Computed values

Q: What does r2SCAN+rVV10 give for HfZr3O in Pm-3m?
A: The ΔEf is -1.21 eV per atom.

Q: What does r2SCAN+rVV10 give for monoclinic Tl2PbZrS4 in C2/c?
A: The volume is 25.4 Å3/atom.
In experiments on it, the volume is 25.31 Å³/atom (296 K, diffraction).

Q: What does DFT (r2SCAN) give for cubic Lu2Rh2O7 in Fd-3m?
A: The calculated band gap is 0.00 eV.

Task: estimate the DFT (r2SCAN) result for a (011)-oriented monoclinic ordered Ba1.5Sr0.5Ge surface in P21/m.
Answer: γ_surf 0.53 J/m2

Task: estimate the DFT (r2SCAN) result for orthorhombic W2NiPt3 in Pmm2.
Answer: theoretical density 19.31 g/cm^3, E_hull (compound itself excluded from the hull) 9 meV/atom, cohesive energy (E_coh) 6.55 eV per atom and total DOS at the Fermi energy 0.55 per eV per atom

Q: What does r2SCANh give for tetragonal Cu2MoTe4 in I-42m?
A: The calculated smallest valence-to-conduction band separation at the same k-point is 1.20 eV, the calculated band-gap energy (incl. SOC) is 0.90 eV, the theoretical density is 5.99 g/cm^3 and the E_hull (compound itself excluded from the hull) is 34 meV/atom.

Task: estimate the DFT (r2SCAN) result for a (21-30)-oriented hexagonal LaNi2Ir3 surface in P6/mmm (no spin).
Answer: γ_surf 2.29 J/m2

Q: What does r2SCAN+U give for orthorhombic dicesium molybdate?
A: The magnetic moment per atom is 0.00 Bohr magnetons per atom.

Task: estimate the r2SCAN+rVV10 result for the (20-21) surface of Sc4SiN3 in P63/mmc.
Answer: γ_surf 2.09 J/m2

Q: What does DFT (r2SCAN) give for interstitial H in TiTe4 in P4/mcc?
A: The H binding energy (one added atom) is -0.78 eV, the ΔV on adding one H atom is 6.0 Å³ and the Δμ_tot of the cell upon incorporation of a single H atom is 0.00 μ_B.

Q: What does DFT (r2SCAN) give for monazite-type strontium selenate?
A: The ε∞ (r2SCAN) is 2.85.

Task: estimate the r2SCAN+rVV10 result for monoclinic CsSc5Hf2Se6S6 in C2/m.
Answer: rigidity modulus 20 GPa and elastic modulus (E) 51 GPa

Task: estimate the hybrid DFT (HSE06) result for orthorhombic LiPaO3 in Cmcm.
Answer: calculated smallest valence-to-conduction band separation at the same k-point 4.48 eV

Q: What does DFT (r2SCAN) give for a (0001)-oriented rhombohedral TiTa2Au2C2 surface in R-3m?
A: The γ_surf is 1.12 J/m2.

Task: estimate the DFT (r2SCAN) result for tetragonal SrNi7Al8 in P4/mmm.
Answer: ΔEf -0.54 eV per atom

Task: estimate the DFT (r2SCAN) result for a (13-2)-oriented monoclinic TlV3S6 surface in Cm (remark: perhaps lowered by a distortion).
Answer: γ_surf 0.21 J/m2

Q: What does r2SCAN+rVV10 give for CaO2 in Pa-3?
A: The calculated band gap is 4.07 eV.

Task: estimate the DFT-PBEsol result for cubic Ni3PtN in Pm-3m.
Answer: theoretical density 12.16 g/cm^3, E_hull (compound itself excluded from the hull) 19 meV/atom and total DOS at the Fermi energy 1.39 per eV per atom

Task: estimate the DFT (r2SCAN) result for rhombohedral HfMoC2 in R-3m.
Answer: calculated band gap 0.00 eV

Task: estimate the r2SCAN+U result for indium vanadate-III.
Answer: ΔEf -2.21 eV per atom

Q: What does DFT (r2SCAN) give for orthorhombic Y5AgCdBi in Fmmm?
A: The theoretical density is 6.45 g/cm^3, the E_hull (compound itself excluded from the hull) is 13 meV/atom, the cohesive energy (E_coh) is 3.81 eV per atom and the total DOS at the Fermi energy is 0.51 per eV per atom.

Task: estimate the hybrid DFT (HSE06) result for Si39C41 in Cm.
Answer: E_hull (compound itself excluded from the hull) 40 meV/atom

Q: What does a learned potential, on slabs that it relaxed and DFT didn't give for monoclinic InS (indium monosulfide) in Cm?
A: The area-weighted surface energy of the Wulff shape (MLIP-relaxed slabs, no DFT relaxation) is 0.41 J/m2, the percentage area of the dominant form in the equilibrium habit, from slabs optimised with a machine-learned interatomic potential and not DFT is 36 %, the flatness of the Wulff construction from slabs optimized with a machine-learned interatomic potential and not with DFT is 2.72, the elongation of the Wulff polyhedron based on surface slabs relaxed by a machine-learned force field instead of DFT is 1.24 and the Wulff shape sphericity (MLIP-relaxed slabs, no DFT relaxation) is 0.74.

Q: What does DFT-PBEsol give for the (10-14) surface of ScNbN2 in R-3m?
A: The WF is 2.73 eV.